First-principles data

Formula, Symmetry, Case, experiment, Theory, Remark, Result
YScIn2N4, Cmmm, -, -, GGA-PBEsol, -, compression modulus 180 GPa
BiSbNb2O8, Cm, -, -, r²SCAN, doubtful, hole effective mass (harmonic mean over directions) 2.824 mₑ
C15 MgZn2, Fd-3m, -, "MgZn2 (P63/mmc): band gap = 0 eV (metallic, no gap)", r2SCAN+SOC, -, computed band gap Eg 0.00 eV
Hf2MoIn, Cmmm, -, -, AM05, -, N(E) within ~0.4 eV of EF 0.576 states/eV per atom
Ni3Si, P6_3/mmc, -, -, GGA-PBEsol, -, N(E) within ~0.2 eV of EF 0.617 states/eV per atom; energy difference ΔE with respect to the Pm-3m phase 31.82 meV atom⁻¹
Ag2CdSnS4, Pm, -, -, HISS, -, volume per atom 24.9 A^3/atom
BiSbO3, Pna21, +1.5% uniaxial strain along [100], -, r²SCAN, -, unit-cell parameter a 5.625 Å; length of lattice vector b 12.65 Å; c-axis lattice parameter 5.015 Å; ρ 7.049 g cm⁻³; mean distance to the closest neighbouring atom 2.018 Å; distance from antimony to the closest atom in its first coordination shell 1.964 Å
AlSb, P4_2/mnm, [110] axis strained uniaxially by -1%, unstrained AlSb (F-43m): volume = 28.86 Å³/atom (diffraction), PET-MAD-S 1.6+D3(BJ) (machine-learned potential), -, volume per atom 30.3 A^3/atom